DFT results

In experiments on SnS2 (P-3m1), the smallest direct gap is 2.88 eV (optical measurement). In experiments on SnS2 (hexagonal, P-3m1), the band gap is 2.3 eV and the density is 4.5 g/cm³.
Q: What does HSE06+D3 give for tin(IV) sulfide (SnS2) (Pc)?
A: The calculated smallest direct band-gap energy E_g,dir is 1.46 eV, the calculated electronic band gap E_g with SOC included is 1.46 eV, the theoretical density is 4.54 g/cc and the E_compound − E_competing phases is 68 meV atom⁻¹.

Task: estimate the HSE06 hybrid DFT result for KNbS2 (P63/mmc).
Answer: calculated smallest direct band-gap energy E_g,dir 1.65 eV